Sn3Si5GeC3 in Cm, +1.5% biaxial strain in the (001) plane / PBEsol / ΔE vs. the undeformed cell: 5.889 meV per atom / average of the two in-plane principal stresses (tension taken as positive): 3.380 GPa
chalcopyrite GaCuS2 in I-42d, No. 122, -1.5% biaxial strain in the (001) plane / r2SCAN / cell volume per atom: 18.4 Å3/atom; vs measured: unstrained GaCuS2 (I-42d): volume = 18.72 Å³/atom (diffraction)
trigonal Al3N2P in P3m1, No. 156 / PET-OMAD-S (machine-learned potential) / elastic tensor component C44: 65.99 GPa / isotropic Poisson ratio (VRH): 0.280 / empirical-model Hv: 10.56 GPa / speed of sound (longitudinal, polycrystalline): 8.844 km/s / shear sound speed (polycrystalline): 4.891 km/s / Debye temperature from elastic constants: 685.8 K
MgZnO2 in P4/nmm, -2% biaxial strain in the (001) plane / PBEsol+U / calculated VBM–CBM gap: 2.55 eV; vs measured: Mg0.5Zn0.5O (alloy): band gap = 4.5 eV (film, metastable solid solution)
monoclinic ZrHfS2Te2 in Cm, No. 8, +1% biaxial strain in the (100) plane / r2SCAN+D3(BJ) (remark: without LO-TO splitting) / maximum zone-center phonon frequency (no LO-TO splitting): 303 cm^-1
cubic Cu7Au in Fm-3m, No. 225 / AM05 / calculated VBM–CBM gap: 0.00 eV
rhombohedral Cu2NiSr in R3m, No. 160 / r2SCAN / lowest optical phonon frequency at Γ (imaginary shown as negative): 62.28 cm^-1
tetragonal GeS2 in P4_12_12, No. 92 / HSE06 / calculated VBM–CBM gap: 2.91 eV; vs measured: GeS2 (amorphous, glass): optical gap = 3.2 eV (approximate)
tetragonal Mo2V3 in I4/mmm, No. 139 / PET-OMAD-S (machine-learned potential) (remark: without LO-TO splitting) / maximum zone-center phonon frequency (no LO-TO splitting): 279 cm^-1
tetragonal Ni2Ce3O6 in I4/mmm, No. 139 / HSE06 (remark: doubtful: it includes the strain energy of another functional's geometry) / enthalpy of formation: -2.89 eV atom⁻¹
Sc2O3 in R-3 / SCAN+rVV10 / calculated VBM–CBM gap: 4.66 eV; vs measured: Sc2O3 (bixbyite, Ia-3): band gap = 6.3 eV
monoclinic VSrP2O8 in C2/m, No. 12 / HSE12s / cell volume per atom: 12.6 Å3/atom
trigonal MgCaS2O8 in P-3m1, No. 164 / LDA / calculated direct gap Eg,dir: 5.638 eV
monoclinic AlKSe2O8 in C2/m, No. 12 / PBEsol / lowest optical phonon frequency at Γ (imaginary shown as negative): 49.77 cm^-1 / orientationally averaged electronic relative permittivity εr,∞: 2.763 / long-wavelength index of refraction (isotropic average): 1.662
orthorhombic Zn2Pt2CuLa in Cccm, No. 66 / SevenNet-0 (machine-learned potential) / cell volume per atom: 17.9 Å3/atom
orthorhombic MgZrSc2 in Pmmm, No. 47 / PBEsol / electrical resistivity at 300 K: 78.8 micro-ohm cm